Computed values

compound	space group	case	theory	remark	result	expt.
Si2TaTi	P-6m2	biaxial ε_∥ = -1.2%, (010) plane	GGA-PBEsol	-	lattice constant a 2.893 Å; lattice constant c 8.166 Å; density 7.849 g/cm³; mean distance to the nearest neighbour 2.633 Å; shortest distance from Ta to its first shell of neighbours 2.675 Å; longest distance from Ta to its first shell of neighbours 2.976 Å	-
AlZr2NbO8	I-4	-	GGA-PBEsol	-	volume 10.5 Å³/atom	-
orthorhombic CrO3Y	-	biaxial ε_∥ = -2%, (100) plane	r²SCAN	not the ground state	volume 10.7 Å³/atom	-
CsNaO6Ta2	P4/mmm	-	HSE06@PBE	-	theoretical band gap 3.80 eV	-
CuInSe	Pma2	-	SevenNet-l3i5 (machine-learned potential)	doubtful: it includes the strain energy of another functional's geometry	formation energy -0.08 eV/atom	-
O2TeV2	I41md	-	r²SCAN	doubtful: it includes the strain energy of another functional's geometry	formation energy -1.60 eV/atom	-
SnTe4V	P2/m	[100], [010] shear strain component = +2.25%	HSEsol	-	theoretical band gap 0.00 eV	-
HfZrSe4	I-4m2	+1.5% uniaxial strain along [001]	r²SCAN	-	theoretical band gap 0.17 eV	-
Ge5Si	Imm2	biaxial ε_∥ = -0.75%, (001) plane	r²SCAN	-	hole mass (harmonic mean over directions) 0.101 m_e; energy relative to the unstrained cell 1.176 meV/atom; mean in-plane stress, positive in tension -1.141 GPa	-
HfTi5C3N3	Cm	+3.6% biaxial strain in the (100) plane	AM05	-	density of states within about 0.4 eV of the Fermi level 0.327 states/eV per atom	-
TiCo2Be	Fm-3m	-	LDA	-	mean Fermi velocity 3.286 10⁵ m/s	-
Al2InO6Sc	Imm2	-	mBJ	-	electron effective mass 0.60 m_e	-
SrMgMn2O5	Pmmm	-	GGA-PBEsol	not the ground state	density 4.861 g/cm³; mean distance to the nearest neighbour 2.015 Å; lattice constant a 3.594 Å; lattice constant b 5.348 Å; lattice constant c 5.363 Å; mean distance from the Mg site to its 10 nearest neighbours 2.588 Å	-
CdO2Zn	R3m	-	SevenNet-0 (machine-learned potential)	-	bulk modulus 107 GPa	-
wurtzite MgO	-	P = 6 GPa	SCAN	-	hole mass (harmonic mean over directions) 0.908 m_e	-
Ba4O6Pt	R-3c	-	GGA-PBEsol	-	theoretical band gap 1.74 eV	-
Na2NbO6Ta	R3	biaxial ε_∥ = +2%, (0001) plane	AM05	-	electron effective mass 0.69 m_e	-
D022 Ni3V	-	P = 3 GPa	GGA-PBEsol	-	lattice constant a 3.466 Å; lattice constant c 7.081 Å; density 8.865 g/cm³; mean distance to the nearest neighbour 2.451 Å; shortest distance from Ni to its first shell of neighbours 2.451 Å; longest distance from Ni to its first shell of neighbours 2.477 Å	Ni3V (I4/mmm) at ambient pressure: a = 3.522, c = 7.184 Å (diffraction)
C14 Ru2Sc	-	biaxial ε_∥ = +1.5%, (10-10) plane	r²SCAN	-	lattice constant c 8.760 Å; density 8.342 g/cm³; mean distance to the nearest neighbour 2.651 Å; shortest distance from Ru to its first shell of neighbours 2.458 Å; longest distance from Ru to its first shell of neighbours 2.672 Å; strain normal to the (10-10) plane -1.745 %	unstrained Ru2Sc (MgZn2 type (C14), P63/mmc): a = 5.195, c = 8.525 Å
Hf3Ag3Sn2	P4mm	-	PET-OMat-S (machine-learned potential)	-	bulk modulus 95 GPa	-
AgCo2Ni	P3m1	uniaxial [0001] strain of -0.5%	EAM (force field)	-	volume 12.7 Å³/atom	-
WMoTe4	Cc	-	r2SCAN+rVV10	doubtful	electron effective mass 0.49 m_e	-
AsB8N7	Fmm2	-	rev-vdW-DF2	-	volume 10.0 Å³/atom	-
AlCaLiP2	Pmmm	-	GGA-PBE	-	volume 23.9 Å³/atom	-
CuO3Sn	R32	-	GGA-PBEsol	-	magnetic moment 0.20 μB/atom	-
NiPtV	Imm2	biaxial ε_∥ = -3.6%, (010) plane	GGA-PBE	-	volume 12.8 Å³/atom	-
MgPbSeTe	P3m1	-	GGA-PBEsol	-	formation energy -0.59 eV/atom	-
Mg2HfTiO6	I4mm	-	SevenNet-0 (machine-learned potential)	-	formation energy -2.82 eV/atom	-
CoFe2Ni	P4/mmm	uniaxial [001] strain of +1%	GGA-PBEsol	-	magnetic moment 1.94 μB/atom	-
Mn2AlAs3	P-6m2	-	r²SCAN	-	magnetic moment 1.18 μB/atom	-
SSe3W2	-	atomically thin sheet	WC	-	electron affinity 3.78 eV	-
ceria (CeO2)	-	under biaxial strain of +1.5% in the (111) plane, other dimensions fixed	GGA-PBEsol	-	mean distance to the nearest neighbour 2.339 Å; shortest distance from O to its first shell of neighbours 2.339 Å; longest distance from O to its first shell of neighbours 2.368 Å	-